formula  space group  case  method  remark  result  measured
Rh  -  neutral interstitial He atom (He(i)), 27 atoms per supercell, pure elements as reference  MACE-MPA-0 (machine-learned potential)  -  formation energy 0.43 eV  -
La2TeI2  R-3m  sheet, 1 layer  PBE+D3(BJ)  -  work function 3.80 eV  -
HfMoN2  No. 187  -  r²SCAN  -  density of states within about 0.4 eV of the Fermi level 0.259 states/eV per atom  -
NbWMo2S8  P3m1  neutral Mo vacancy (site 2 of 2), 36-atom cell, from the pure elements  PET-OMat-S (machine-learned potential)  doubtful: it includes the strain energy of another functional's geometry  formation energy 6.06 eV  -
TlCl  No. 63  Se dopant on a Cl site (Se(Cl)), 1 out of 12  LDA  -  net spin moment of the cell 0.999 μB; largest spin moment on one atom 0.516 μB  -
Mg6SiSn2  No. 71  (001) surface plane, 14.0 Å thick film  LDA  -  electron affinity 3.93 eV  -
Li2MgAg3  P-3m1  -  GGA-PBEsol  -  density of states within about 0.4 eV of the Fermi level 0.316 states/eV per atom  -
ordered Ba0.5Ca0.5F2  No. 166  (11-20) surface plane, 8.3 Å thick film  PBE0@PBE  -  theoretical band gap 8.20 eV  -
ordered Cd0.6Hg0.2Mg0.1Zn0.1Se  No. 1  -  r²SCAN  -  electron effective mass 0.08 m_e  -
Sc2AlInN4  Pmm2  -  LDA  doubtful  hole mass (harmonic mean over directions) 0.561 m_e  -
Ti3GeO8  P3m1  -  WC  -  volume 23.6 Å³/atom  -
YScN2  No. 123  (110) surface plane, 7.1 Å thick film  SevenNet-l3i5 (machine-learned potential)  -  surface energy 0.88 J/m2  -
B19 MoIr  -  (100) surface plane, 13.4 Å thick film  r2SCAN+rVV10  -  density of states within about 0.2 eV of the Fermi level 0.729 states/eV per atom  -
Mo3S4Te2  Cm  sheet, 2 layers  GGA-PBE  -  theoretical smallest direct gap 0.644 eV  -
HfSSe  P21/m  sheet, 2 layers  r²SCAN  -  electron affinity 5.08 eV  -
rutile SnO2  No. 136  (110) surface plane, 10.1 Å thick film  SCAN  doubtful: it includes the strain energy of another functional's geometry  surface energy 1.43 J/m2  -
LaYGa2O6  R32  -  PW91  -  theoretical band gap 3.38 eV  -
PbSiC2  No. 115  neutral Si monovacancy (V(Si)), 32 atoms per supercell  r²SCAN  doubtful  theoretical widest gap near the Fermi level 0.409 eV  -
CaAsTe3  R-3  sheet, 3 layers  optB88-vdW  -  ionization potential 5.66 eV  -
BaZnOS  Cmcm  In substituting for Zn, 25% In  rev-vdW-DF2  -  theoretical widest gap near the Fermi level 1.345 eV; theoretical gap between filled and empty levels 0.000 eV  undoped BaZnOS (Cmcm): optical gap = 3.9 eV (give or take 0.3, at an unstated temperature, by diffuse-reflectance spectroscopy)
beta-NaFeO2-type LiInSe2  -  (010) surface plane, 12.8 Å thick film  GGA-PBE  -  ionization potential 6.04 eV  -
AgInS2  C2/m  -  r2SCAN+D4  -  volume 19.7 Å³/atom  AgInS2 (R-3m): volume = 19.76 Å³/atom (diffraction)
FePtNi  No. 156  (11-20) surface plane, 5.3 Å thick film  GGA-PBEsol  -  work function 4.80 eV  -
ordered CdSe0.5S0.5  No. 160  -  Stillinger-Weber (force field)  -  volume 26.2 Å³/atom  -
Al5InP5As  No. 146  -  PBE+D3(BJ)  doubtful: it includes the strain energy of another functional's geometry  formation energy -0.48 eV/atom  -
PtS2  No. 164  two-dimensional crystal, 3-layer stack  HSE  -  ionization potential 5.85 eV  -
Zr2CuSe4  No. 141  -  GGA-PBE  -  density of states within about 0.4 eV of the Fermi level 0.382 states/eV per atom  -
Ba2ZrSnO6  No. 225  -  GGA-PBEsol  -  static dielectric constant 25.7  -
HfO2  -  thin film exposing the (001) face, t ≈ 8 Å, outermost Hf atoms replaced with Ta  GGA-PBE  -  electron affinity 3.16 eV  -
AgCuS  Cmcm  (100) surface, 5.8 Å film  GGA-PBEsol  -  ionization potential 5.45 eV  -
LiInTe2  No. 156  (11-20) surface plane, 9.2 Å thick film  HSE  -  theoretical band gap 1.83 eV  bulk LiInTe2 (tetragonal, I-42d): band gap = 1.5 eV (direct)
TiCrN2  P4/mmm  neutral Cr vacancy, 32-atom cell, from the pure elements  PET-OMat-S (machine-learned potential)  -  formation energy 0.10 eV  -